Simulation summary

intermetallic TiVNiAl₇ (space group I4/mmm, no. 139) | DFT (r2SCAN) | bulk modulus: 128 GPa
Tl₂OsO₂Cl₄ (space group I4/mmm, no. 139) | r2SCAN+rVV10 | bulk modulus: 21 GPa
GdAlSi (gadolinium aluminum silicide) (space group I4₁md, no. 109) | DFT (PBE) | bulk modulus: 83 GPa
NiCoF₆ (nickel cobalt fluoride) (space group R-3, no. 148) | DFT (r2SCAN) | bulk modulus: 53 GPa
TlSc₂O₃Cl₃ (space group P-3m1, no. 164) | r2SCAN+rVV10 | bulk modulus: 46 GPa
TiWNi₂B₂ (titanium tungsten nickel boride) (space group Pmn2₁, no. 31) | DFT (r2SCAN) | bulk modulus: 286 GPa
intermetallic Tm₃Lu₃AuBi₂ (space group P-62m, no. 189) | DFT (r2SCAN) | bulk modulus: 67 GPa
intermetallic TiPdBe₂ (space group P6₃/mmc, no. 194) | DFT (r2SCAN) | bulk modulus: 146 GPa
GdTiMoN4 (space group C2/m) | DFT (r2SCAN) | bulk modulus: 205 GPa
intermetallic EuMo₂Al₄ (space group I4/mmm, no. 139) | DFT (r2SCAN) | bulk modulus: 125 GPa
Pd₆In₂B (palladium indium boride) (space group P-62m, no. 189) | DFT (r2SCAN) | bulk modulus: 152 GPa
NaH (space group P63/mmc) | DFT (r2SCAN) | bulk modulus: 20 GPa; vs lab value: NaH (NaCl, Fm-3m): bulk modulus = 19 GPa
BaHf(BO₃)₂ (space group R-3, no. 148) | DFT (r2SCAN) | bulk modulus: 100 GPa
intermetallic ZrIr (space group Cmcm, no. 63) | DFT (PBE) | bulk modulus: 188 GPa
intermetallic GdYbAl₆ (space group I4mm, no. 107) | DFT (r2SCAN) | bulk modulus: 72 GPa
NaMn2P2 (space group I4/mmm) | DFT (r2SCAN) | bulk modulus: 35 GPa
Tb₂TiB₆ (terbium titanium boride) (space group P6/mmm, no. 191) | DFT (PBE) | bulk modulus: 187 GPa
La6Co5TeO18 (space group P21/c) | r2SCAN+U | bulk modulus: 149 GPa
BiPd3O6 (space group Cmmm) | r2SCAN+rVV10 | bulk modulus: 193 GPa
V₃MoO₈ (vanadium molybdenum oxide) (space group Cmmm, no. 65) | DFT (r2SCAN) | bulk modulus: 233 GPa
trirutile nickel tantalate | DFT (PBE) | bulk modulus: 183 GPa
Si₄BiAs₃ (space group P-3m1, no. 164) | r2SCAN+rVV10 | bulk modulus: 35 GPa
Mo5Re2C5 (space group P-6m2) | DFT (r2SCAN) | bulk modulus: 358 GPa
TiClF3 (space group C2/m) | r2SCAN+rVV10 | bulk modulus: 26 GPa
chalcopyrite silver aluminum sulfide | r2SCAN+rVV10 | bulk modulus: 73 GPa
TaW₄Ge₂Si (space group I4/mcm, no. 140) | DFT (r2SCAN) | bulk modulus: 248 GPa
intermetallic Tm₃Pd₄Zn₄ (space group Immm, no. 71) | DFT (PBE) | bulk modulus: 96 GPa
ReRuRh (space group Cmcm) | DFT (r2SCAN) | bulk modulus: 348 GPa
Ruddlesden-Popper SrLa₂Al₂O₇ | DFT (r2SCAN) | bulk modulus: 177 GPa; vs lab value: bulk modulus = 137 GPa
TiRu3Os2Al4 (space group P4/mmm) | DFT (r2SCAN) | bulk modulus: 236 GPa
chromium niobate (CrNbO₄) (space group Cmmm, no. 65) | r2SCAN+U | bulk modulus: 231 GPa; vs lab value: CrNbO4 (alloy, P42/mnm): bulk modulus = 180 GPa
RbMoN₂ (rubidium molybdenum nitride) (space group R-3m, no. 166) | DFT (PBE) | bulk modulus: 120 GPa